Simulation summary

## FeCo<sub>2</sub>Sn<sub>3</sub> [Pmma]
r²SCAN results
shear modulus: 53 GPa
Young's modulus: 135 GPa

## rock-salt beryllium oxide, (331) face
r²SCAN results
surface energy: 0.26 J/m2

## K5AuI4 [I4/mmm]
phonons at Γ and the response to a field (r²SCAN+rVV10) results
static permittivity, as AMSET was given it: 5.1
polar phonon's effective energy: 16 meV

## Sr<sub>9</sub>Pb<sub>3</sub>N<sub>2</sub> [P-3m1], (01-11) face
r²SCAN results
surface energy: 0.58 J/m2

## strontium samarium oxide [Fd-3m], temperature: 600
Boltzmann equation in the hybrid HSE06 results
mean lattice thermal conductivity at 600 K by the Boltzmann equation in HSE06: 5.59 W/(m K)
lattice thermal conductivity in its worst direction at 600 K by the Boltzmann equation in HSE06: 5.59 W/(m K)
ratio of the best direction's lattice thermal conductivity to the worst's at 600 K by the Boltzmann equation in HSE06: 1.00
mean width of the phonons, as a share of their frequency, at 600 K by the Boltzmann equation in HSE06: 4.97 %
share of the lattice thermal conductivity that is tunnelling between modes at 600 K by the Boltzmann equation in HSE06: 8.59 %

## CdGaON [Pca2<sub>1</sub>]
G₀W₀@r²SCAN, with spin-orbit coupling where it matters, averaged at 300 K, over all directions results
mean hole mass by G0W0: 1.171 mₑ

## AuCdSb [F-43m]
r²SCAN results
volume: 24.0 Å³/atom

## In3S4 [R-3m]
r²SCAN results
least plasma energy over polarisations: 1.08 eV
ratio of the second-greatest to the greatest of the three principal plasma energies: 1
share of sunlight that a flat surface absorbs: 62 %
transmittance of daylight through a film 10 nm thick: 79 %
plasmonic quality −ε1/ε2 at 633 nm: 0.00
reflectance at 633 nm: 23 %

## Al<sub>2</sub>Ge<sub>2</sub>O<sub>7</sub> [C2/c]
r²SCAN+rVV10 results
volume: 11.3 Å³/atom
experiment: volume 11.39 Å³/atom (diffraction)

## bismuth oxyselenide [I4/mmm]
HSE06 results
calculated band gap: 1.13 eV

## Hf<sub>5</sub>CuPb<sub>3</sub> [P6<sub>3</sub>/mcm]
r²SCAN results
volume: 21.1 Å³/atom

## Ga<sub>2</sub>Al<sub>2</sub>Sb<sub>2</sub>O<sub>9</sub> [Pbam]
r²SCAN+U results
energy of formation: -2.35 eV/atom

## VOs [Pm-3m]
time-dependent LDA results
main peak of electron energy loss by TDDFT: 27.1 eV

## CuPS [Pnma]
HSE06 results
energy of formation: -0.31 eV/atom

## Ca3GdTe4 [R-3m], (01-18) surface
r²SCAN results
surface energy: 0.36 J/m2

## MgZnTeSe [R3m]
G₀W₀@r²SCAN (with r²SCAN's spin-orbit coupling added) results
calculated least direct gap by G0W0 with spin-orbit coupling: 2.83 eV
calculated excess of the least direct gap over the band gap by G0W0 with spin-orbit coupling: 0.00 eV

## Tm10In3Sb3 [P-62m], (0001) surface
r²SCAN+rVV10 results
surface energy: 1.13 J/m2

## Dy<sub>2</sub>MgSi<sub>2</sub> [P4/mbm]
anisotropic Eliashberg theory in r²SCAN results
superconducting temperature by anisotropic Eliashberg theory in r2SCAN, with any correction for spin-orbit coupling: 0.0 K

## Fe2(PO4)Cl [C2/c]
r²SCAN+U results
energy of formation: -1.99 eV/atom

## AuSi [P6<sub>3</sub>/mmc]
r²SCAN results
shear modulus: 21 GPa
Young's modulus: 60 GPa

## hafnium germanate [I4<sub>1</sub>/a]
DD-r²SCANH with spin-orbit coupling results
calculated band gap: 7.23 eV

## Zr4Pd2O [Fd-3m]
r²SCAN results
volume: 17.4 Å³/atom
experiment: volume 17.24 Å³/atom (diffraction)

## MgSn<sub>3</sub> [Pm-3m]
PBEsol results
energy of formation: -0.07 eV/atom

## ZnSiAsP [I2<sub>1</sub>2<sub>1</sub>2<sub>1</sub>]
AMSET without the carriers' screening of phonons (r²SCAN's bands fitted to HSE06's, with spin-orbit coupling) results
mobility with 10¹⁹ holes per cm³ at 600 K by AMSET: 59 cm²/(V s)